First-principles data

r²SCAN+rVV10 run on SrRh2P2 (space group P3221) finished: computed smallest direct gap = 0.403 eV
hybrid DFT (HSE06) run on RbCa2TaO5 (space group Immm) finished: computed smallest direct gap = 4.925 eV, shear modulus (Hill average) = 62.85 GPa, Young's modulus (Hill average) = 160.0 GPa, Poisson's ratio (Hill average) = 0.273, longitudinal speed of sound in a polycrystal = 6.119 km/s, transverse speed of sound in a polycrystal = 3.420 km/s
DD-RSH-CAM run on hexagonal rubidium sodium phosphide (Rb2NaP) (space group P6_3/mmc), under biaxial strain of -1.5% in the (0001) plane finished: computed smallest direct gap = 1.167 eV
DD-RSH-CAM run on orthorhombic barium lanthanum silver sulfide (BaLaAgS3) (space group Cmcm), uniaxial [001] strain of -3% finished: computed smallest direct gap = 3.416 eV
hybrid DFT (HSE06) run on tetragonal cesium rubidium selenide (Cs3RbSe2) (space group P-4m2) finished: computed smallest direct gap = 2.625 eV
revM06 run on Ba2BiNbO6 (space group C2/m) finished: computed smallest direct gap = 5.007 eV; vs measured: Ba2BiNbO6 (double perovskite, R-3): smallest direct gap 3.24 eV (film, UV-vis transmission and reflection)
r²SCANh run on orthorhombic Ga2Al2As3Bi (space group Cmm2) finished: computed smallest direct gap = 0.858 eV
WC run on tetragonal AlBN2 (space group P-4m2) finished: computed smallest direct gap = 2.974 eV